DFT results

DFT-PBEsol run on Hf₄Rh₃Zn(100) slab (space group I4/mmm, no. 139), 6.9 Å film finished: density of states within about 0.2 eV of the Fermi energy = 0.612 states/eV per atom
DFT-PBEsol run on Mg₃Y₃AgZn₂(101̄0) slab (space group P6̄2m, no. 189), 6.5 Å film finished: E_vac − EF = 3.1 eV
DFT (r2SCAN) run on IrSb₂(010) slab (space group P2₁/c, no. 14), 13.1 Å film finished: average nearest-neighbor distance = 2.593 angstrom, slab thickness d between the centres of the outermost atoms = 11.91 angstrom, minimum distance between any two atoms = 2.490 angstrom
DFT-PBEsol run on hcp Ba (space group P63/mmc), neutral Ba vacancy, 36-atom cell finished: density of states within about 0.4 eV of the Fermi energy = 1.732 states/eV per atom
DFT-PBEsol run on CoCu₂Al₃ (space group P3m1, no. 156), neutral Al vacancy defect (next to 9 Al and 3 Cu), 54-atom cell, from the pure elements finished: E_f = 1.1 eV
DFT-PBEsol run on Ca₃Sn(0001) slab (space group P6₃/mmc, no. 194), 5.6 Å film finished: density of states within about 0.2 eV of the Fermi energy = 1.212 states/eV per atom
DFT (r2SCAN) run on K2CuCoH6 (space group P-3m1), (11-20) surface, 5.6 Å film finished: valence band maximum below the vacuum level = 2.9 eV
MACE-MPA-0 (machine-learned potential) run on BaCaP₂ (space group P6̄m2, no. 187) finished: V/N = 29 Å^3/atom
rVV10 run on PoHgSe2 (space group C2/m), sheet, 2 layers finished: cleavage energy = 0.6 J/m²
LDA (VWN) run on Ti2TaCu6 (space group P6/mmm) finished: density of states within about 0.4 eV of the Fermi energy = 0.558 states/eV per atom
DFT-PBEsol run on Cd₂MgZn₅Te₈ (space group Cm, no. 8) finished: mh* (harmonic average over directions) = 0.217 m_e, ΔH_mix relative to CdZn₃Te₄ (Pmm2) and CdMg₃Te₄ (Pmm2) = 4.593 meV per atom
hybrid DFT (HSE06) run on RuCu2Al6 (space group P-3m1), (11-20) surface, 8.1 Å film finished: computed Eg = 0.0 eV
DFT (r2SCAN) run on Zr₂CS MAX phase (space group P6₃/mmc, no. 194) finished: a = 3.428 angstrom, unit cell dimension c = 12.20 angstrom [measured: a = 3.409, c = 12.142 Å (303 K, powder X-ray diffraction)]
PBEsol+SOC run on CmAs, (001) film, about 12 Å thick, with Sn for the outermost Cm finished: computed Eg = 0.0 eV
DFT-PBEsol run on SrLaPd₂As₂ (space group P3̄m1, no. 164) (remark: without LO-TO splitting) finished: highest optical phonon frequency at Γ = 219 cm-1
DD-PBE0 run on SrCaAuP (space group Cm, no. 8) finished: computed Eg = 0.9 eV
hybrid DFT (HSE06) run on Au₃In₂Bi₂(110) slab (space group C2/m, no. 12), 8.1 Å film finished: computed Eg = 0.0 eV
PBEsol+D3(BJ) run on BaAuZn₂Ge (space group I4mm, no. 107) finished: density of states within about 0.4 eV of the Fermi energy = 0.389 states/eV per atom
DFT-PBEsol run on LaAu₂GaSi(100) slab (space group P4/nmm, no. 129), 6.5 Å film (remark: doubtful) finished: density of states within about 0.2 eV of the Fermi energy = 0.518 states/eV per atom
PBEsol+DMFT run on ZrNiSi (space group P4/nmm, no. 129) finished: largest persistent d-electron local moment in the paramagnet = 0.108 μB, maximum instantaneous local moment of a d shell = 0.999 μB, quasiparticle mass enhancement = 1.225
DFT (r2SCAN) run on MgCdHg₂S₄ (space group P4̄m2, no. 115) finished: computed Eg = 1.0 eV
DFT-PBEsol run on Fe₃Co₃PdNi₉ (space group Pm, no. 6), neutral Fe-on-Ni antisite (site 6 of 9), 32-atom cell, from the pure elements finished: E_f = 0.1 eV
DFT (r2SCAN) run on monoclinic Nb6C5 (space group C2/m) finished: a = 5.491 angstrom, unit-cell edge length b = 9.490 angstrom, unit cell dimension c = 5.479 angstrom [measured: a = 5.447, b = 9.435, c = 5.447 Å (diffraction, on the paper's own axes)]
DFT (r2SCAN) run on MnRh₆Ga (space group Pmmm, no. 47), In incorporated on the Ga sublattice, 1 in 4 (remark: doubtful: it includes the strain energy of another functional's geometry) finished: ΔE_sub = 0.6 eV
hybrid DFT (HSE06) run on AgMnO₂(100) slab (space group C2/m, no. 12), 10.7 Å film (remark: not the ground state) finished: valence band maximum below the vacuum level = 5.8 eV
DFT (r2SCAN) run on W3Rh5 (space group Amm2), neutral Rh-on-W antisite (site 3 of 3), 32-atom cell finished: density of states within about 0.4 eV of the Fermi energy = 0.742 states/eV per atom
DFT-PBEsol run on Pb₃SnS₃Se(112̄0) slab (space group R3m, no. 160), 8.4 Å film finished: computed Eg^dir = 1.082 eV
HISS run on PtTe (space group R3̄m, no. 166), Ca incorporated on the Pt sublattice, 3.85% Ca finished: density of states within about 0.4 eV of the Fermi energy = 0.369 states/eV per atom
DFT-PBEsol run on Zr₂Ti₂Si₃GeTe₄ (space group Fmm2, no. 42) finished: V/N = 20 Å^3/atom
DFT (LDA) run on KCNSe (space group P21/c) (remark: doubtful: it includes the strain energy of another functional's geometry) finished: formation energy per atom = -0.3 eV/atom
GAM run on In₄GaAl₃Sb₈ (space group R3m, no. 160) finished: computed occupied-unoccupied gap = 0.107 eV
DFT (r2SCAN) run on BaPdSiGe₂ (space group I4mm, no. 107), In incorporated on the Ge sublattice, 1 in 10 finished: density of states within about 0.4 eV of the Fermi energy = 0.345 states/eV per atom